Simulation summary

Ca₄RuO₆ [No. 167] was studied in PBEsol+DMFT at 600 K, where its proportion of states on the magnetic ions at the poorer edge of the DMFT band gap, defined as 0 if the gap is absent or set by a broad band equals 70 %.
Within r2SCAN+U, HfMoO₄ [No. 7] is found to have an average volume per atom of 10.6 Å³ per atom.
Within DFT-r2SCAN, the (310) RuOs₂O₆ surface [No. 58] is found to have a work function Φ of 5.28 eV.
the (101̄4) HfTi₄Mn₂ surface [No. 166] was studied in DFT-r2SCAN, where its specific surface energy equals 1.77 J m⁻².
Within DFT-r2SCAN, Sr2Mg10Cd2Sn7 [I4mm] is found to have a total magnetic moment per atom of 0.00 μB/atom.
HfNi₂N [No. 63] was studied in DFT-r2SCAN, where its formation enthalpy equals -0.37 eV per atom.
Within r2SCAN+U+rVV10, FeNb₂O₇ [No. 1] is found to have a total magnetic moment per atom of 0.00 μB/atom.
CoInSn₂ [No. 139] was studied in DFT-r2SCAN, where its average volume per atom equals 21.8 Å³ per atom.
Within AFQMC on cohesion (with the RPA's size correction), PbAl₂O₄ [No. 40] is found to have an atomisation energy per atom calculated with AFQMC of 5.80 eV per atom and a fraction of the cohesive energy due to electron correlation of 33 %.
C16H8N4Se [P21] was studied in G0W0@r2SCAN, where its calculated Eg,dir − Eg (G0W0, no excitonic effects) equals 0.02 eV.
IrSb₂O₅ [No. 9] was studied in r2SCAN+rVV10, where its average volume per atom equals 12.4 Å³ per atom.
the (21̄1̄2) Co₁₅Ni₂Pd surface [No. 162] was studied in DFT-r2SCAN, where its work function Φ equals 4.97 eV.
Within DFT-r2SCAN, hcp Co [No. 194] (remark: not an altermagnet) is found to have a transport spin polarization for the optimal current direction of 0.00 %, a maximal altermagnetic spin-splitting energy of 0.00 eV and an avg. altermagnetic splitting ΔE_avg of 0.000 eV.
Within DFT-r2SCAN, the (100) Pt₂MnAl surface [No. 139] is found to have a specific surface energy of 1.29 J m⁻².
the (110) MgMn₂Zn surface [No. 225] was studied in DFT-r2SCAN, where its specific surface energy equals 1.27 J m⁻².
Within DFT-PBEsol, TiFe₃C [No. 221] is found to have a bulk modulus K of 284 GPa.
Y₄BiO₄I [No. 65] was studied in DFT-r2SCAN, where its total magnetic moment per atom equals 0.00 μB/atom.
The (001) surface of WMoS8 [P-1] was studied in r2SCAN+D4, where its E_vac − E_VBM equals 5.52 eV.
Within DFT-r2SCAN, the (001) Gd₂CrNiSi₄ surface [No. 59] is found to have a specific surface energy of 1.57 J m⁻².
Within DFT-r2SCAN, Y2Zr2O7 [Cm] is found to have a formation enthalpy of -3.80 eV per atom. In the lab, Y2Zr2O7 (Fm-3m) shows a formation enthalpy of -985.18 kcal/mol (298 K).
BiAuO(SO4) [P21/c] was studied in r2SCAN+rVV10, where its average volume per atom equals 15.3 Å³ per atom.
Sc6Ni3P4S2 [Cmcm] was studied in DFT-r2SCAN, where its average volume per atom equals 16.1 Å³ per atom.
Zr3N4 [Fd-3m] was studied in DFT-r2SCAN, where its shear modulus μ equals 91 GPa and its Young modulus equals 239 GPa. In experiments on Zr3N4 (Pnma), the Young's modulus is 171.5 GPa (film, mean of five paired hardness and modulus readings).
La3B2 [P-31m] was studied in DFT-r2SCAN, where its formation enthalpy equals -0.01 eV per atom.